Simulation summary

compound	space group	case	functional	remark	calculated E_gap [eV]	observed
TiNbO4	Cmmm, No. 65	shear strain of +4.5% between the [001] and [010] directions	LDA	-	0.00	-
TaVTe8	P422, No. 89	biaxially strained by +3.6% in the (110) plane	LDA	-	0.00	-
TaSbO5	Amm2	-	LDA+U	-	0.89	-
gold(III) selenide	Fdd2, No. 43	-	AM05	-	0.00	-
chalcopyrite-type zinc silicon phosphide	-	-	HSE06@PBE	-	1.99	band gap 2.13 eV (77 K, pseudodirect, possibly indirect or defect-related; E perpendicular to c, absorption)
MnFe2Ge	R-3m, No. 166	biaxially strained by +1.5% in the (0001) plane	PBE	doubtful	0.00	-
ordered Cd0.25Zn0.75S0.25Se0.75	R3m, No. 160	-	GW (G₀W₀@PBEsol)	-	1.98	-
ordered K0.5Na0.5GaTe2	I422, No. 97	[110] axis strained by +2%, remaining dimensions unchanged	HSE06	-	1.12	-
PbSi2Ge3	P3m1, No. 156	-	LAK	-	0.00	-
ordered NbMoSe2.5Te1.5	P3m1, No. 156	-	PBE+D3(BJ)	-	0.00	-
PdMoTe4	P2/m, No. 10	lattice parameters set to PtMoTe4 values	LDA	-	0.00	-
Mn2FeCo	Pmmm, No. 47	biaxially strained by +0.5% in the (001) plane	LDA	-	0.00	-
ordered Sn0.25Si0.75O2	Cmmm, No. 65	shear strain of +1.12% between the [010] and [001] directions	r2SCAN	-	4.31	-
gamma′-trinickel aluminide	Pm-3m, No. 221	pressurized to 4 GPa	PBEsol	-	0.00	Ni3Al (Cu3Au type, Pm-3m) at ambient pressure: band gap 0 eV (a metal, no gap)
HfSnS4	P-3m1, No. 164	-	GW (G₀W₀@PBE)	-	1.85	-
magnesium telluride	Fm-3m, No. 225	-	LDA	-	0.34	MgTe (phase not stated): band gap 3.49 eV
titanium nitride	Fm-3m, No. 225	lattice parameters set to HfN values	PBE+SOC	-	0.00	unstrained TiN (rock-salt (B1), Fm-3m): band gap 0 eV (a metal, no gap)
Sc3C2Cl	P-3m1	-	GW (G₀W₀@PBE)	-	0.90	-
orthorhombic perovskite rubidium niobate	-	-	PBE0@PBE	-	4.70	-
LaAgOS	P3m1	+1.6% biaxial strain in the (0001) plane, other dimensions held	PBEsol	-	0.15	-
CsI	Fm-3m	+1.5% biaxial strain in the (001) plane	PBE+D3(BJ)+SOC	-	3.65	unstrained CsI (CsCl type, Pm-3m): band gap 6.1 eV (mostly low-temperature values)
cubic perovskite strontium titanate	-	-	LDA	-	1.85	band gap 3.2 eV (powder, photoelectrochemical photocurrent spectrum)
PtMoSe4	-	2D sheet	r2SCAN	-	0.00	-
MnAgP	P-62m, No. 189	-	RPBE	not the ground state	0.00	-